| Compound | Space group | System | Theory | Remark | Result | expt. |
|---|---|---|---|---|---|---|
| BiCa2Ba2AsO | I4mm | - | HSE06 + SOC | - | 300 K thermoelectric power (TEP) without doping -17 uV/K; 600 K thermoelectric power (TEP) without doping -9 uV/K | - |
| ordered Sr0.5Ca0.5Ir2 | F-43m | - | r2SCAN | - | zz component of the Ir electric-field-gradient tensor in its principal axis system -18.3 ×10²¹ V/m²; quadrupole asymmetry parameter for iridium 0.00; absolute value of eQV_zz/h at the iridium nucleus 361 MHz; highest nuclear quadrupole resonance frequency of iridium 180 MHz | - |
| double perovskite WCaSr2O6 | P21/c | substitutional Ni impurity at the W site, in the growth that favours it most | r²SCAN with HSE06 band edges | further charges may be stable | ΔHf (EF = E_VBM + Eg/2) 1.16 eV | - |
| CuAu-ordered Ga0.5Al0.5As | - | interstitial Al, in the growth that favours it most | r²SCAN with HSE06 band edges | further charges may be stable | ΔHf (EF = E_VBM + Eg/2) 2.50 eV | - |
| La3NiFeS7 | P63 | - | r2SCAN | - | mean-field transition temperature TMF 171 K; magnon band width 48 meV | - |
| PdP2 | C2/c | - | HSE06 + SOC | - | ni at 900 K 3.5e+17 per cm³ | - |
| GaZr2Mg | P4/mmm | - | r2SCAN | - | electron population outside the atomic regions per formula unit 0.06 | - |
| Al3AuSr | I4mm | - | r2SCAN | - | zz component of the Au electric-field-gradient tensor in its principal axis system -7.27 ×10²¹ V/m²; quadrupole asymmetry parameter for gold 0.00 | - |
| Al2CaSiO6 | Cc | neutral Si vacancy, Si-rich | r2SCAN | - | unrelaxed formation energy E_f 15.43 eV; total moment difference (final − initial) 2 Bohr magnetons | - |
| ordered Sn0.5Ge0.5Te | Pnma | n-type carriers | HSE06 + SOC | - | thermoelectric power at room temperature and a carrier density of 1e+18 cm⁻³ -456 uV/K; thermoelectric power at room temperature and a carrier density of 1e+19 cm⁻³ -261 uV/K; thermoelectric power at room temperature and a carrier density of 1e+20 cm⁻³ -97 uV/K; thermoelectric power at room temperature and a carrier density of 1e+21 cm⁻³ -36 uV/K | - |
| ZnRh5Fe2 | I4/mmm | - | r²SCAN + SOC | - | orbital moment μL of Fe for spins parallel to the a axis 0.055 Bohr magnetons; orbital moment μL of Fe with magnetisation parallel to [0 1 −4] 0.053 Bohr magnetons | - |
| AgPt5P | P4/mmm | - | r2SCAN | - | minimum unscreened plasma energy over polarizations 5.35 eV; energy of the lowest-lying plasmon 23.58 eV | - |
| α-quartz-type BeF2 | - | - | r2SCAN | signs depend on the cell's orientation | ionic contribution to the clamped EO tensor element r11 -0.01 pm/V; ionic contribution to the clamped EO tensor element r41 0.02 pm/V | - |
| MgCa4Si2N6 | Fddd | substitutional vanadium impurity at the Mg site | r²SCAN with HSE06 band edges | - | (3+/2+) thermodynamic transition level above the valence band edge 0.02 eV; (3+/2+) thermodynamic transition level below the conduction band edge 3.63 eV | - |
| LiMnPu2O8 | Cmmm | - | r2SCAN | - | E_coh per atom 5.29 eV per atom; crystallographic density Dx 7.87 g/cm³ | - |
| BiAu2 | Fd-3m | Mössbauer signal from 197Au nuclei | r2SCAN | - | Au quadrupole splitting -2.86 mm/s; zz component of the Au electric-field-gradient tensor in its principal axis system -27.0 ×10²¹ V/m²; quadrupole asymmetry parameter for gold 0.00 | - |
| Ba2N | C2/m | - | r²SCAN+rVV10 | - | mean atomic volume 34 Å3/atom | Ba2N (R-3m): volume = 35.03 Å³/atom (293 K, diffraction) |
| AgSbO3 | Fd-3m | - | revTPSS | - | mean atomic volume 14 Å3/atom | volume = 13.44 Å³/atom (298 K, diffraction) |
| SnZn2Ir4Mg | P4/mmm | - | r2SCAN | - | zz component of the Ir electric-field-gradient tensor in its principal axis system 2.83 ×10²¹ V/m²; quadrupole asymmetry parameter for iridium 0.39 | - |
| SnCa2O4 | Pbam | substitutional Cl impurity at the O site, site 4g at 0.23 0.05 0, in the growth that favours it most | r²SCAN with HSE06 band edges | - | formation energy E_f of the defect with charge +1 for a Fermi level at the top of the valence band -1.38 eV | - |
| LaCaC | C2/m | - | r2SCAN | - | magnetization M 0.0 μB/atom | - |
| CuZnRhO4 | Imma | - | r2SCAN | - | Curie temperature (Tc) 79 K | - |
| CdCe3Rb3S8 | R-3m | - | r²SCAN+rVV10 | - | average QTAIM charge of Rb 0.82 e; average QTAIM charge of Ce 1.97 e; average QTAIM charge of Cd 1.01 e; average QTAIM charge of S -1.17 e | - |
| IrRh2Cr | Amm2 | - | r2SCAN | - | zz component of the Ir electric-field-gradient tensor in its principal axis system -4.26 ×10²¹ V/m²; quadrupole asymmetry parameter for iridium 0.46; absolute value of eQV_zz/h at the iridium nucleus 84.1 MHz; highest nuclear quadrupole resonance frequency of iridium 43.5 MHz | - |
| AlAuV2 | P4/mmm | Mössbauer signal from 197Au nuclei | r2SCAN | - | Au quadrupole splitting -3.28 mm/s; zz component of the Au electric-field-gradient tensor in its principal axis system -30.9 ×10²¹ V/m²; quadrupole asymmetry parameter for gold 0.00 | - |
| VMg2Y3S8 | R-3m | - | r²SCAN + SOC | - | magnetocrystalline anisotropy constant 0.0014 MJ/m³; magnetic anisotropy energy (MAE) 0.0029 meV per magnetic atom | - |
| ZnLaCa | I4mm | - | r2SCAN | - | magnetization M 0.0 μB/atom | - |
| PaMgTl2Se4 | P2/m | - | r²SCAN+rVV10 | - | Se 4p electron count per atom (filled states) 4.6; centre of gravity of the occupied Se 4p states with respect to the top of the valence band -3.11 eV | - |
| Na4MnIn3Se8 | R-3m | - | r²SCAN + SOC | - | magnetocrystalline anisotropy constant -0.025 MJ/m³; magnetic anisotropy energy (MAE) -0.059 meV per magnetic atom | - |
| Al3CuV2 | P63/mmc | - | r2SCAN | - | hull distance 7 meV/atom | - |
| Au3PbO6 | C2/m | - | r2SCAN | - | mean atomic volume 15 Å3/atom | - |
| Pt2MgLa2 | P4/mbm | - | r2SCAN | - | zz component of the Pt electric-field-gradient tensor in its principal axis system 18.3 ×10²¹ V/m²; quadrupole asymmetry parameter for platinum 0.93 | - |